Task: estimate the DFT-PBEsol result for the (001) surface of SrP2 in P21/c (11.9 Å thin film).
Answer: average nearest-neighbor distance 2.454 angstrom, slab thickness between the outermost nuclei 11.29 angstrom and minimum atomic pair distance r_min 2.115 angstrom

Task: estimate the N12 result for the (110) surface of YbB6 (ytterbium hexaboride) in Pm-3m (14.5 Å thin film).
Answer: WF 4.87 eV
Experimentally, YbB6 (Pm-3m) has a work function of 3.13 eV (Richardson constant 2.5 A/cm2K2).

Q: What does hybrid DFT (HSE06) give for a Hf_Ta center in K3Ta2BiO9 in P-3m1 (1 out of 4) (remark: doubtful)?
A: The total magnetization of the cell is 1 μB.

Task: estimate the r2SCAN+rVV10 result for UPb2TeO8 in P21/c.
Answer: volume per atom 14.7 Å^3/atom
When it is measured, the volume is 14.77 Å³/atom (296 K, diffraction).

Task: estimate the EV93 result for Zr2TiS4Se2 in Cm.
Answer: computed electronic band gap 0.45 eV

Task: estimate the MACE-MPA-0 (machine-learned potential) result for ScZr3S in Pm-3m.
Answer: isotropic shear modulus μ (Hill approximation) 39.57 GPa, Hill Young's modulus E_H 104.6 GPa, stiffness matrix element C11 198.8 GPa, stiffness matrix element C12 47.25 GPa, stiffness matrix element C44 24.82 GPa and ν_VRH 0.322

Q: What does r2SCAN+SOC give for TiIr2Ga in I4/mmm?
A: The volume per atom is 14.3 Å^3/atom.

Q: What does DFT (r2SCAN) give for Ni6Zn2C in Fm-3m?
A: The a is 7.226 angstrom, the ρ_calc is 8.714 g/cm³, the average nearest-neighbor distance is 2.010 angstrom and the minimum atomic pair distance r_min is 1.854 angstrom.

Task: estimate the DFT (r2SCAN) result for the (010) surface of CsAgS3 in C2/c (12.9 Å film).
Answer: CBM depth below vacuum 3.23 eV

Task: estimate the DFT (r2SCAN) result for a V_N^× center (next to 1 Nb and 5 Ti) in HfTi4NbN6 in Pm (24 atoms/cell).
Answer: mean outward relaxation of the nearest neighbours around the defect 0.064 angstrom and maximum change in position of a host atom 0.093 angstrom

Task: estimate the HSEsol result for the (11-20) surface of SnGe3S2Se2 in R3m (3.9 Å film).
Answer: computed electronic band gap 1.61 eV

Task: estimate the DFT (r2SCAN) result for Mg2LaSnGe in I4mm.
Answer: stiffness matrix element C33 88.87 GPa, stiffness matrix element C44 17.61 GPa, ν_VRH 0.303, polycrystalline longitudinal sound velocity 4.266 km s⁻¹, S-wave velocity of the polycrystalline material 2.268 km s⁻¹ and Θ_D (elastic) 259.6 K

Q: What does DFT (r2SCAN) give for Pd4CrCu11 in Ama2 (far pair) (remark: doubtful)?
A: The spin polarization P close to the Fermi level is 25.72 %, the total magnetization of the cell is 7.562 μB and the largest local spin magnetic moment μ_spin is 3.472 μB.

Task: estimate the hybrid DFT (HSE06) result for the (110) surface of MgHfNiZn in F-43m (4.4 Å thin film).
Answer: computed electronic band gap 0.00 eV

Q: What does hybrid DFT (HSE06) give for the (010) surface of ZrPdSn in Pnma (4.5 Å thin film)?
A: The density of states N(E) averaged over approximately E_F ± 0.2 eV is 0.571 states/eV per atom.

Task: estimate the MS1 result for Ni substituting for Pd in PdGa5 in I4/mcm (1 in 4) (remark: doubtful: it includes the strain energy of another functional's geometry).
Answer: substitution energy 0.54 eV

Q: What does HISS give for the (11-20) surface of ordered Ga0.25Al0.75As0.75Sb0.25 in P3m1 (8.2 Å thin film)?
A: The CBM depth below vacuum is 3.66 eV.

Q: What does vdW-DF3-opt1 give for LaAg2AlIn in P4/mmm?
A: The computed electronic band gap is 0.00 eV.

Task: estimate the WC result for Fe4PdPtB4 in P4/m (remark: doubtful: it includes the strain energy of another functional's geometry).
Answer: mixing enthalpy with respect to P4/mbm Fe2PdB2 and P4/mbm Fe2PtB2 1.102 meV per atom

Q: What does DFT (r2SCAN) give for a V_Sn^× center in Pd5SnSi in P4/mmm (28 atoms/cell)?
A: The mean outward relaxation of the nearest neighbours around the defect is -0.018 angstrom and the maximum change in position of a host atom is 0.066 angstrom.

Task: estimate the r2SCAN-L result for a Ni_Cu center in Ta4CuGa in I422 (1 out of 4) (remark: doubtful: it includes the strain energy of another functional's geometry).
Answer: substitution energy -0.64 eV

Task: estimate the DFT-PBEsol result for VGeO4 in I41md.
Answer: volume per atom 9.6 Å^3/atom

Q: What does PET-MAD-S 1.6 (machine-learned potential) give for CuSnSb in F-43m?
A: The E_f is 0.14 eV atom⁻¹.

Task: estimate the SevenNet-l3i5 (machine-learned potential) result for Ta4Mo3 in C2/m.
Answer: isotropic shear modulus μ (Hill approximation) 43.93 GPa, Hill Young's modulus E_H 123.5 GPa, ν_VRH 0.406, polycrystalline longitudinal sound velocity 4.440 km s⁻¹, S-wave velocity of the polycrystalline material 1.770 km s⁻¹ and Θ_D (elastic) 231.7 K